First-principles data

1. Mg3CrRh4 (P4/mmm): r2SCAN shear modulus 72.1 GPa, Young's modulus 185 GPa, Poisson ratio 0.28, density 7.72 g/cm³, hydrostatic bulk modulus 141 GPa, universal anisotropy index 0.43
2. TlInS2 (R-3m): r2SCAN shear modulus 25.6 GPa, Young's modulus 66.4 GPa, Poisson ratio 0.30, density 6.56 g/cm³, hydrostatic bulk modulus 54.1 GPa, universal anisotropy index 0.27
3. TiTaAlN (P-6m2): r2SCAN shear modulus 117 GPa, Young's modulus 294 GPa, Poisson ratio 0.25, density 8.35 g/cm³, hydrostatic bulk modulus 196 GPa, universal anisotropy index 0.17
4. MnCrSe4 (P2/m): r²SCAN+rVV10 shear modulus 20.8 GPa, Young's modulus 54.1 GPa, Poisson ratio 0.30, density 5.70 g/cm³, hydrostatic bulk modulus 41.0 GPa, universal anisotropy index 1.9
5. LaNiGe (I4_1md): r2SCAN shear modulus 33.7 GPa, Young's modulus 90.3 GPa, Poisson ratio 0.34, density 7.08 g/cm³, hydrostatic bulk modulus 93.5 GPa, universal anisotropy index 0.09
6. C24H20N2O12 (P-1): r²SCAN+rVV10 shear modulus 9.2 GPa, Young's modulus 24.3 GPa, Poisson ratio 0.33, density 1.65 g/cm³, hydrostatic bulk modulus 14.6 GPa, universal anisotropy index 13
7. LaNbSi3 (P63/mmc): r2SCAN shear modulus 79.8 GPa, Young's modulus 196 GPa, Poisson ratio 0.23, density 5.37 g/cm³, hydrostatic bulk modulus 120 GPa, universal anisotropy index 0.02
8. ZrTi2Ni2Pd2As4 (Pm): r2SCAN shear modulus 63.1 GPa, Young's modulus 165 GPa, Poisson ratio 0.31, density 7.65 g/cm³, hydrostatic bulk modulus 141 GPa, universal anisotropy index 0.14
9. V5Ge3B (P6_3/mcm): r2SCAN shear modulus 128 GPa, Young's modulus 292 GPa, Poisson ratio 0.14, density 7.01 g/cm³, hydrostatic bulk modulus 137 GPa, universal anisotropy index 0.04
10. Ti3Ir2Pt (P4/mmm): r2SCAN shear modulus 93.4 GPa, Young's modulus 246 GPa, Poisson ratio 0.32, density 13.3 g/cm³, hydrostatic bulk modulus 226 GPa, universal anisotropy index 0.31
11. scheelite HfGeO4: r2SCAN shear modulus 104 GPa, Young's modulus 272 GPa, Poisson ratio 0.31, density 8.44 g/cm³, hydrostatic bulk modulus 235 GPa, universal anisotropy index 0.30 [observed: bulk modulus 242 GPa (high-pressure angle-dispersive powder X-ray diffraction)]
12. Mg2As (I4/mmm): r2SCAN shear modulus 36.7 GPa, Young's modulus 91.6 GPa, Poisson ratio 0.25, density 3.49 g/cm³, hydrostatic bulk modulus 60.0 GPa, universal anisotropy index 0.08
13. Ba3SrBi2S (Immm): r²SCAN+rVV10 shear modulus 17.8 GPa, Young's modulus 45.1 GPa, Poisson ratio 0.26, density 5.36 g/cm³, hydrostatic bulk modulus 31.8 GPa, universal anisotropy index 1.4
14. CaSc5Pt6 (Cmmm): r2SCAN shear modulus 39.4 GPa, Young's modulus 107 GPa, Poisson ratio 0.36, density 10.9 g/cm³, hydrostatic bulk modulus 131 GPa, universal anisotropy index 0.25
15. Ca7Bi3N2 (I4/mmm): r²SCAN+rVV10 shear modulus 31.6 GPa, Young's modulus 78.9 GPa, Poisson ratio 0.25, density 5.14 g/cm³, hydrostatic bulk modulus 52.8 GPa, universal anisotropy index 0.43
16. Nb6O (C2/m): r2SCAN shear modulus 64.7 GPa, Young's modulus 175 GPa, Poisson ratio 0.35, density 8.28 g/cm³, hydrostatic bulk modulus 198 GPa, universal anisotropy index 0.55